At the r2SCAN+D3(BJ) level, the tungsten molybdenum sulfide WMo$_{3}$S$_{8}$ (Cm, monoclinic) shows a ΔH$_{f}$ of -1.04 eV per atom.
According to r2SCAN, the indium gallium aluminum oxide In$_{2}$GaAlO$_{6}$ (Cm, monoclinic) (remark: doubtful: it includes the strain energy of another functional's geometry) has a ΔH$_{f}$ of -2.15 eV per atom.
According to PBE, platinum disulfide (P$\bar{3}$m1, trigonal) (remark: doubtful: it includes the strain energy of another functional's geometry) has a ΔH$_{f}$ of -0.40 eV per atom. In experiments on it, the formation enthalpy is -26.64 kcal/mol (298 K).
At the MACE-MPA-0 (machine-learned potential) level, orthorhombic copper monotelluride (remark: doubtful: it includes the strain energy of another functional's geometry) shows a ΔH$_{f}$ of -0.08 eV per atom. In the lab, it shows a formation enthalpy of -23.6 kJ/mol, or -0.1223 eV/atom (powder, 298 K, emf).